First-principles data

Na1 O2 S1 Ta1 in P4/mmm by DFT (LDA) -> c33 276.4 GPa, c44 49.39 GPa, Poisson's ratio (Hill) 0.263, polycrystalline longitudinal elastic wave velocity v_l 6.876 km/s, transverse sound velocity v_t of the polycrystalline aggregate 3.897 km/s, θ_D^el 523.9 K
wurtzite AlP in P6₃mc by DFT-PBEsol -> c33 172.3 GPa, c44 36.15 GPa, Poisson's ratio (Hill) 0.282, empirical Vickers hardness estimate 6.692 GPa, polycrystalline longitudinal elastic wave velocity v_l 7.872 km/s, transverse sound velocity v_t of the polycrystalline aggregate 4.338 km/s [observed: AlP (zincblende, F-43m): Knoop hardness 500 kgf/mm² (300 K)]
ordered AlP₀.₅As₀.₂₅Sb₀.₂₅ in P4̄2m by DFT-r2SCAN -> c33 116.6 GPa, c44 56.22 GPa, Poisson's ratio (Hill) 0.257, empirical Vickers hardness estimate 6.666 GPa, polycrystalline longitudinal elastic wave velocity v_l 6.407 km/s, transverse sound velocity v_t of the polycrystalline aggregate 3.664 km/s
Ga2PAs in P-4m2, on the lattice of Al2PAs by DFT-r2SCAN -> c33 125.3 GPa, c44 65.03 GPa, Poisson's ratio (Hill) 0.222, polycrystalline longitudinal elastic wave velocity v_l 5.569 km/s, transverse sound velocity v_t of the polycrystalline aggregate 3.328 km/s, θ_D^el 393.2 K
ordered SnCd₀.₅Zn₀.₅O₂ in P4/mmm by DFT-PBEsol -> c33 189.6 GPa, c44 34.15 GPa, Poisson's ratio (Hill) 0.372, polycrystalline longitudinal elastic wave velocity v_l 4.877 km/s, transverse sound velocity v_t of the polycrystalline aggregate 2.199 km/s, θ_D^el 307.9 K
As1 Li3 in P6₃/mmc by DFT-PBEsol -> c33 93.67 GPa, c44 21.67 GPa
ordered Ge₀.₂₅Si₀.₇₅C in P3m1, on the lattice of SnSi3C4 by DFT-PBE -> c33 387.9 GPa, c44 136.3 GPa
chalcopyrite MgSiP₂ in I4̄2d by DFT-PBEsol -> c33 78.46 GPa, c44 50.04 GPa, Poisson's ratio (Hill) 0.315, polycrystalline longitudinal elastic wave velocity v_l 7.188 km/s, transverse sound velocity v_t of the polycrystalline aggregate 3.739 km/s, θ_D^el 453.6 K
Li2 Pt1 in P6/mmm by WC -> c33 266.8 GPa, c44 19.35 GPa, Poisson's ratio (Hill) 0.304, polycrystalline longitudinal elastic wave velocity v_l 3.730 km/s, transverse sound velocity v_t of the polycrystalline aggregate 1.978 km/s, θ_D^el 277.2 K
C1 Si5 in P3m1 by DFT (LDA) -> c33 278.8 GPa, c44 61.06 GPa, Poisson's ratio (Hill) 0.254, empirical Vickers hardness estimate 9.678 GPa, polycrystalline longitudinal elastic wave velocity v_l 8.617 km/s, transverse sound velocity v_t of the polycrystalline aggregate 4.951 km/s
CdI2-type SnSe₂ by PBE+D3(BJ) -> c33 31.86 GPa, c44 11.07 GPa, Poisson's ratio (Hill) 0.259
Ti3AlN4 in R-3m by DFT-PBEsol -> c33 549.2 GPa, c44 199.9 GPa, Poisson's ratio (Hill) 0.220, polycrystalline longitudinal elastic wave velocity v_l 10.30 km/s, transverse sound velocity v_t of the polycrystalline aggregate 6.168 km/s, θ_D^el 973.9 K
Bi1 Ga1 In2 P2 in P3m1 by DFT (LDA) -> c33 115.0 GPa, c44 25.94 GPa, Poisson's ratio (Hill) 0.288, polycrystalline longitudinal elastic wave velocity v_l 4.126 km/s, transverse sound velocity v_t of the polycrystalline aggregate 2.251 km/s, θ_D^el 250.3 K
ZnSe in P63mc, on the lattice of ZnS by DFT (LDA) -> c33 196.1 GPa, c44 17.49 GPa
Cu1 Nb1 in P6₃/mmc by DFT-PBE -> c33 215.5 GPa, c44 63.06 GPa, free-carrier plasma energy averaged over all directions 2.787 eV, Drude ħω_p (ab-plane component) 2.901 eV, ρ × λ (directional average) 23.65 10⁻¹⁶ Ω m², resistivity–mean free path product in the basal plane 22.61 10⁻¹⁶ Ω m²
wurtzite GaAs in P6₃mc by DFT-PBEsol -> c33 152.1 GPa, c44 33.20 GPa, Poisson's ratio (Hill) 0.257, empirical Vickers hardness estimate 6.190 GPa, polycrystalline longitudinal elastic wave velocity v_l 4.901 km/s, transverse sound velocity v_t of the polycrystalline aggregate 2.803 km/s [observed: GaAs (F-43m): Poisson's ratio 0.24, microindentation hardness 721 kgf/mm², or 7.07 GPa, longitudinal speed of sound 5150 m/s, transverse speed of sound 3.35 km/s (single crystal, 300 K, piezoelectrically active shear mode)]
wurtzite CdS by DFT (LDA) -> c33 101.7 GPa, c44 15.47 GPa, Poisson's ratio (Hill) 0.372, polycrystalline longitudinal elastic wave velocity v_l 4.238 km/s, transverse sound velocity v_t of the polycrystalline aggregate 1.913 km/s, θ_D^el 221.4 K [observed: C33 93.6 GPa (hexagonal, single crystal, constant electric field), C44 15 GPa (wurtzite, 300 K), Poisson's ratio 0.364 (isotropic average of measured elastic constants), longitudinal speed of sound 4.47 km/s, transverse speed of sound 1800 m/s (hexagonal, point group 6mm, single crystal, shear mode), Debye temperature 210 K (300 K)]
TaN in P-6m2, on the lattice of VN by DFT-PBE -> c33 1667 GPa, c44 503.1 GPa
La1 Na1 O6 Sn2 in P4/mmm, at 12 GPa by DFT-PBE -> c33 355.6 GPa, c44 59.03 GPa
Ga1 N1 in P6̄m2 by rVV10 -> c33 31.73 GPa, c44 13.37 GPa, Poisson's ratio (Hill) 0.285 [observed: Ga1 N1 (P63mc): Poisson's ratio 0.23 (biaxial strain, survey of literature data, x-ray lattice strain)]
ordered Sc₀.₅In₀.₅N in P4/mmm by DFT-r2SCAN -> c33 317.0 GPa, c44 141.2 GPa
Ga1 N3 Sc2 in P3̄m1 by DFT (LDA) -> c33 450.2 GPa, c44 105.2 GPa, Poisson's ratio (Hill) 0.266, polycrystalline longitudinal elastic wave velocity v_l 8.610 km/s, transverse sound velocity v_t of the polycrystalline aggregate 4.863 km/s, θ_D^el 738.3 K
Ba2BiNbO6 in P4/mmm by DFT-PBEsol -> c33 236.3 GPa, c44 41.53 GPa, Poisson's ratio (Hill) 0.282, polycrystalline longitudinal elastic wave velocity v_l 5.316 km/s, transverse sound velocity v_t of the polycrystalline aggregate 2.930 km/s, θ_D^el 389.4 K
anti-NiAs-type NbN by DFT-PBE -> c33 622.5 GPa, c44 193.1 GPa, Poisson's ratio (Hill) 0.242, polycrystalline longitudinal elastic wave velocity v_l 8.365 km/s, transverse sound velocity v_t of the polycrystalline aggregate 4.880 km/s, θ_D^el 730.6 K [observed: NbN (hexagonal epsilon-NbN, P63/mmc): Poisson's ratio 0.272 (ceramic, 300 K, ultrasonic interferometry), longitudinal speed of sound 8.77 km/s (ceramic, 300 K, ultrasonic interferometry), transverse speed of sound 4.91 km/s (ceramic, 300 K, ultrasonic interferometry); NbN (phase not stated): Debye temperature 309 K]
F4 K1 Y1 in R3̄m by DFT-PBE -> c33 68.95 GPa, c44 25.39 GPa
Ba1 I1 N1 Na2 in P4/mmm by DFT-PBEsol -> c33 82.24 GPa, c44 18.77 GPa
ordered Na₀.₅Li₂.₅As in P3m1 by DFT-PBEsol -> c33 62.24 GPa, c44 18.88 GPa, Poisson's ratio (Hill) 0.200, polycrystalline longitudinal elastic wave velocity v_l 5.167 km/s, transverse sound velocity v_t of the polycrystalline aggregate 3.165 km/s, θ_D^el 400.9 K
ilmenite-type MgSnO₃ in R3̄ by DFT-r2SCAN -> c33 247.0 GPa, c44 76.52 GPa
Al1 In2 N3 in I4̄m2 by DFT-r2SCAN -> c33 215.6 GPa, c44 101.6 GPa, Poisson's ratio (Hill) 0.303, empirical Vickers hardness estimate 11.03 GPa, polycrystalline longitudinal elastic wave velocity v_l 6.545 km/s, transverse sound velocity v_t of the polycrystalline aggregate 3.478 km/s
anti-K2NiF4-type Ca₄As₂O by DFT-PBEsol -> c33 117.2 GPa, c44 38.69 GPa, Poisson's ratio (Hill) 0.212, polycrystalline longitudinal elastic wave velocity v_l 5.858 km/s, transverse sound velocity v_t of the polycrystalline aggregate 3.542 km/s, θ_D^el 415.5 K
Pb1 Si5 Sn2 in P4̄2m, on the lattice of Sn2GeSi5 by DFT-r2SCAN -> c33 139.1 GPa, c44 57.11 GPa, Poisson's ratio (Hill) 0.293, polycrystalline longitudinal elastic wave velocity v_l 5.492 km/s, transverse sound velocity v_t of the polycrystalline aggregate 2.971 km/s, θ_D^el 343.4 K
2H delafossite CuAlO₂ by DFT-r2SCAN -> c33 599.3 GPa, c44 41.76 GPa, Poisson's ratio (Hill) 0.297, polycrystalline longitudinal elastic wave velocity v_l 7.720 km/s, transverse sound velocity v_t of the polycrystalline aggregate 4.148 km/s, θ_D^el 642.2 K